trigonal Nb2ZrSeTe5 in P3m1, trigonal, +1.2% biaxial strain in the (0001) plane; r²SCAN+D3(BJ); lattice parameter along the a axis: 3.777 Å; lattice parameter c: 19.98 Å; density ρ: 6.688 g/cc; mean nearest-neighbour (NN) spacing: 2.796 Å; smallest first-neighbour distance of niobium: 2.639 Å; longest Nb–X distance (X = first-shell neighbor): 2.830 Å
tetragonal Cu-Co-Al compound CuCoAl2 in P4/mmm, tetragonal; RPA@PBEsol (remark: doubtful: it includes the strain energy of another functional's geometry); ΔH_f: -0.33 eV per atom
WRu2Zn in P4/mmm; WC; near-Fermi-level density of states (DOS, window half-width ≈ 0.2 eV): 0.528 states/eV per atom; average v_F: 3.831 10⁵ m/s; Hill shear modulus: 93.33 GPa; Young's modulus (Voigt–Reuss–Hill average): 249.8 GPa; C11: 333.9 GPa; C12: 255.9 GPa
trigonal ordered Mg0.125Cd0.5Zn0.375S in P3m1, trigonal; PET-MAD-S 1.6 (machine-learned potential); ΔH_f: -0.98 eV per atom
Ag15P4S16Cl3 in I-43d; r²SCAN; calculated band gap: 1.74 eV
tetragonal V-Cr-Ni compound V4CrNi3 in P4/mmm, tetragonal; rMS-RPBEl; near-Fermi-level density of states (DOS, window half-width ≈ 0.2 eV): 1.401 states/eV per atom
tetragonal Al-Pb compound Al8Pb in I4/mmm, tetragonal; PBEsol+D3(BJ); ΔH_f: 0.13 eV per atom
fluorite-type lead dioxide; TM; near-Fermi-level density of states (DOS, window half-width ≈ 0.2 eV): 0.272 states/eV per atom; average v_F: 2.086 10⁵ m/s
monoclinic C3H9Br2IS in C2/c, monoclinic, at 4 GPa; r²SCAN+SOC; volume: 12.2 Å^3/atom; vs expt.: C3H9Br2IS (C2/c) at ambient pressure: volume 15.46 Å³/atom (293 K, diffraction)
BaPbMnO4 in I4mm; PBEsol+SOC; magnetic moment: 0.00 Bohr magnetons per atom
CaHgGe in P63/mmc; r²SCAN; R at 589 nm: 57.04 %; index of refraction n for 589 nm light: 4.227; extinction coefficient at 589 nm: 3.469; index of refraction n for 193 nm light: 1.113; extinction coefficient at 193 nm: 1.914
tetragonal Ta-Ir compound Ta2Ir in I4/mmm, tetragonal; HSE; calculated band gap: 0.00 eV
tetragonal Pd-Cu-Sn compound Pd2CuSn in P4/mmm, tetragonal; r²SCAN (remark: without LO-TO splitting); highest Γ-point phonon frequency: 202 cm⁻¹
tetragonal BeIn2SiN4 in I-42m, tetragonal; GGA-PBEsol (remark: without LO-TO splitting); highest Γ-point phonon frequency: 736 cm⁻¹
trigonal beryllium cadmium mercury telluride BeCdHgTe3 in P3m1, trigonal; mTASK; harmonic average of the effective mass of holes over crystal directions: 0.245 m_e
monoclinic SiIBr2 in C2/m, monoclinic; r²SCAN+D3(BJ); volume: 37.1 Å^3/atom